Calculated properties

DFT-PBEsol gives InAl4PAs4 (Cm) a ΔHf of -0.40 eV atom⁻¹.
DFT-r2SCAN predicts that Mo3Ni2N (P4132) has a ΔHf of -0.28 eV atom⁻¹.
MACE-MPA-0 (machine-learned potential) predicts that Ag₆GeSO₈ (I4₁/amd) has a ΔHf of -0.88 eV atom⁻¹.
DFT-r2SCAN gives Ag₃Hg₂In₃Te₆Se₂ (P1) a ΔHf of -0.35 eV atom⁻¹.
DFT-HSE06 gives tetragonal Ba₂YTaO₆ a ΔHf of -3.34 eV atom⁻¹.
DFT-HSE06 gives Ba₆MgPbO₂ (barium magnesium lead oxide) (Fm3̄m) a ΔHf of -1.21 eV atom⁻¹.
PET-OMAD-S (machine-learned potential) predicts that LaLuRh₅B₄ (lanthanum lutetium rhodium boride) (Fmm2) has a ΔHf of -0.68 eV atom⁻¹.
r2SCAN+rVV10 predicts that Co₈NiAg intermetallic (P3m1) (remark: doubtful: it includes the strain energy of another functional's geometry) has a ΔHf of 0.11 eV atom⁻¹.
MACE-MPA-0 (machine-learned potential) predicts that Zr₂Ni₇ intermetallic (C2/m) has a ΔHf of -0.43 eV atom⁻¹. In the lab, it shows a formation enthalpy of -365.4 kJ/mol (298 K, direct synthesis calorimetry).
BEEF-vdW predicts that Zr₄Ti₂Ni₉ intermetallic (Cm) (remark: doubtful: it includes the strain energy of another functional's geometry) has a ΔHf of -0.30 eV atom⁻¹.
optB86b-vdW gives Ti₂Ni₃Cu intermetallic (P3̄m1) (remark: doubtful: it includes the strain energy of another functional's geometry) a ΔHf of -0.35 eV atom⁻¹.
DFT (LDA) predicts that Ge₂Bi₂Se₅ (Cm) has a ΔHf of -0.26 eV atom⁻¹.
DFT-HSE06 gives ordered In₀.₂₅Al₀.₇₅P₀.₅Sb₀.₅ (Cmm2) (remark: doubtful: it includes the strain energy of another functional's geometry) a ΔHf of -0.37 eV atom⁻¹.
DFT-PBEsol predicts that W₂S₃ (tungsten sulfide) (P2₁/m) has a ΔHf of -0.62 eV atom⁻¹.
PET-OMat-S (machine-learned potential) predicts that CaPtAl intermetallic (Pnma) has a ΔHf of -0.97 eV atom⁻¹.
DFT (LDA) gives a sheet of Sn3Te2S4 a ΔHf of -0.28 eV atom⁻¹.
r2SCAN+D3(BJ) predicts that ordered Zr₀.₅Ti₀.₅SSe (Cm) has a ΔHf of -1.56 eV atom⁻¹.
PET-OMat-S (machine-learned potential) predicts that In3Ga2Te5 (I4/mmm) has a ΔHf of -0.25 eV atom⁻¹.
DFT-PBEsol predicts that Co₃TlInO₈ (cobalt thallium indium oxide) (Cm) has a ΔHf of -1.13 eV atom⁻¹.
SOGGA gives W₃Te₄ (tungsten telluride) (R3̄) (remark: doubtful: it includes the strain energy of another functional's geometry) a ΔHf of -0.01 eV atom⁻¹.
r2SCAN+SOC predicts that Pt4AuCu (P4/mmm) (remark: doubtful: it includes the strain energy of another functional's geometry) has a ΔHf of -0.02 eV atom⁻¹.
DFT-r2SCAN predicts that RbCl2F (Cm) has a ΔHf of -1.50 eV atom⁻¹.
MS1 gives ordered Pt₂Ge₀.₂Si₀.₈ (C2/m) (remark: doubtful: it includes the strain energy of another functional's geometry) a ΔHf of -0.67 eV atom⁻¹.
DFT-PBEsol gives PtPd₃P (platinum palladium phosphide) (C2/m) a ΔHf of -0.41 eV atom⁻¹.